Calculated properties

Calculations on titanium dioxide in Fd-3m with SevenNet-l3i5 (machine-learned potential) yield a mean atomic volume of 24.8 Å3/atom. Measurements on TiO2 (P42/mnm) find a volume of 10.41 Å³/atom (diffraction).
With GGA-PBEsol, we obtain for ordered Sn<sub>0.25</sub>Ge<sub>0.125</sub>Si<sub>0.625</sub> in P-42m a mean atomic volume of 23.6 Å3/atom.
Calculations on AlTaHfC in P-3m1 (-1.2% strain applied along the [0001] axis) with PET-MAD-S 1.6 (machine-learned potential) yield an energy relative to the unstrained structure of 1.974 meV/atom and a uniaxial stress σ (positive in tension) of -3.385 GPa.
Calculations on AlLa<sub>3</sub>B in Pm-3m with MS2 yield an electronic DOS in a window of about ±0.2 eV centered on the Fermi energy of 0.987 states/eV per atom.
With GFN1-xTB (tight binding), we obtain for B2NP in P-6m2 (at 4 GPa) (remark: doubtful: it relaxed to a cell whose proportions differ from the given one's by over 8%) an electron band mass of 0.65 m₀.
Calculations on rock-salt germanium carbide in Fm-3m with GGA-PBEsol yield a mean atomic volume of 10.2 Å3/atom.
With GGA-PBEsol, we obtain for ordered Hf<sub>0.75</sub>Zr<sub>0.25</sub>O<sub>2</sub> in I-42m (+1% strain applied along the [001] axis) a mean atomic volume of 11.0 Å3/atom.
Calculations on ordered Ta<sub>0.5</sub>Nb<sub>0.5</sub>N in C2/m (under 3 GPa pressure) with GGA-PBEsol yield an electronic DOS in a window of about ±0.2 eV centered on the Fermi energy of 0.322 states/eV per atom.
With LDA, we obtain for MgCNi<sub>3</sub> in Pm-3m a mean atomic volume of 10.4 Å3/atom.
Calculations on AlSc<sub>2</sub>InO<sub>6</sub> in R3 ((0001) in-plane biaxial strain of +1%) with LDA (remark: doubtful) yield a hole effective mass (harmonic mean over directions) of 1.439 m₀.
With PET-OMat-S (machine-learned potential), we obtain for Ni<sub>3</sub>PdGe<sub>2</sub>Si<sub>2</sub> in Pm (remark: without LO-TO splitting) a maximum zone-center phonon frequency (no LO-TO splitting) of 355 cm⁻¹.
Calculations on ZrP in Fm-3m (at 5 GPa) with PET-OMAD-S (machine-learned potential) (remark: without LO-TO splitting) yield a maximum zone-center phonon frequency (no LO-TO splitting) of 353 cm⁻¹.
Calculations on Zr<sub>2</sub>GeSiO<sub>8</sub> in P-4m2 with GGA-PBEsol yield a D<sub>calc</sub> of 2.324 g/cm³, an average distance from each atom to its closest neighbor of 1.727 Å, a unit cell dimension a of 5.917 Å, a length of lattice vector c of 8.390 Å and an average nearest-neighbor distance at the 4-coordinate Zr site of 1.942 Å.
With GGA-PBE, we obtain for YTaO4 in P-4m2 (remark: doubtful: it includes the strain energy of another functional's geometry) a ΔE<sub>f</sub> of -3.05 eV per atom. In experiments on YTaO4 (M' monoclinic, P2/c), the formation enthalpy is -2067 kJ/mol (powder, 298 K, oxide melt solution calorimetry with literature oxide enthalpies).
With r²SCAN, we obtain for Ti<sub>2</sub>CaSrO<sub>6</sub> in I4mm a mean atomic volume of 11.8 Å3/atom.
Calculations on ordered Ga<sub>0.5</sub>Al<sub>0.5</sub>N in P3m1 ((0001) in-plane biaxial strain of -3%) with GGA-PBEsol yield a calculated E<sub>gap</sub> of 2.66 eV.